DFT results

ZnAl2GeSb4 (space group I-42m), carriers: both by PBEsol, with HSE06's band energies -> mobility of electrons along the most favourable axis, calculated with full matrix elements 1200 cm²/(V s), μ$_e$ ⊥ c (tetragonal, trigonal or hexagonal) 1000 cm²/(V s), μ$_e$ ∥ c in a uniaxial crystal 1200 cm²/(V s), electron weighted mobility μ$_w$ (mobility × DOS mass^(3/2)) 290 cm²/(V s), momentum relaxation time τ$_m$ of electrons 180 fs, magnitude of the thermoelectric power α for electron doping of 10¹⁸ cm⁻³ within that model 350 μV/K
Tl$_5$VO$_5$ (space group P1, triclinic), nonmagnetic calculation by r2SCAN+rVV10 -> calculated energy gap 1.60 eV
RbInI$_2$ (space group Pnma, orthorhombic) by r2SCAN+rVV10 -> bulk modulus B$_0$ 12 GPa
MgCo2P2 (space group I4/mmm) by r²SCAN -> atomic volume 12.7 Å³/atom
NO2F (space group C2/c), (100) surface by r2SCAN+rVV10 -> ionization potential (IP) 9.16 eV
RbTaS2 (space group P63/mmc), (0001) surface by r²SCAN -> surface energy σ 0.35 J m-2
CuNd₂SbO₇ (space group Imma, orthorhombic) by r2SCAN+U -> ΔE$_f$ -2.41 eV atom⁻¹
NbRuB (space group Pmma, orthorhombic), (201)-oriented surface by r²SCAN -> workfunction 4.46 eV
Zn$_2$SiS$_2$ (space group R3m, rhombohedral) by r²SCAN -> ΔE$_f$ -0.73 eV atom⁻¹
CsPbSb (space group P3m1), temperature: 600, bands: hse06, carriers: holes, doping: 19 by r2SCAN's bands fitted to HSE06's (with spin-orbit coupling) -> energy gap E$_g$ of the band structure used, at the HSE06+SOC level 0.26 eV
Cs$_2$Cu$_5$NiSe$_6$ (space group P-4m2, tetragonal), wavelength: 555, thickness: 200 by r²SCAN -> lowest principal plasma energy 1.46 eV, plasma frequency anisotropy ω$_p$,mid/ω$_p$,max along the principal axes 0.73, optical transmission window width above the lowest-energy plasmon 0.00 eV, R(555 nm) 8 %, −Re(ε)/Im(ε) at a wavelength of 555 nm 0.00, CIE L* 41
Cs$_2$Rb$_4$Mn$_2$O$_5$ (space group P4$_2$/mnm, tetragonal) by r2SCAN+U -> ρ 4.25 g/cm³, energy relative to the most stable decomposition products 28 meV/atom
paraelectric BaAl$_2$O$_4$ by r2SCAN+rVV10 -> ΔE$_f$ -3.36 eV atom⁻¹; vs measured: BaAl2O4 (P63): formation enthalpy -2324 kJ/mol, or -3.441 eV/atom (298 K, Kubaschewski's thermochemical tables)
Y2HfO5 (space group Cmcm) by r²SCAN -> G-modulus 51 GPa, Young's modulus 139 GPa
Li$_3$Ti$_3$Ta$_2$Co$_5$Ge$_5$ (space group R3m, rhombohedral), temperature: 600, bands: hse06, doping: 21 by Boltzmann transport with scattering in proportion to the density of states (r2SCAN's bands fitted to HSE06's, with spin-orbit coupling) -> Seebeck coefficient at 600 K and an electron concentration of 10²¹ cm⁻³ with a scattering rate proportional to the density of states -140 μV/K, p-type Seebeck coefficient S (p = 10²¹ cm⁻³, T = 600 K, τ⁻¹ ∝ DOS) 113 μV/K
FeCr(BO$_3$)$_2$ (space group R-3, rhombohedral) by r2SCAN+U -> net magnetic moment μ 0.20 μ_B/atom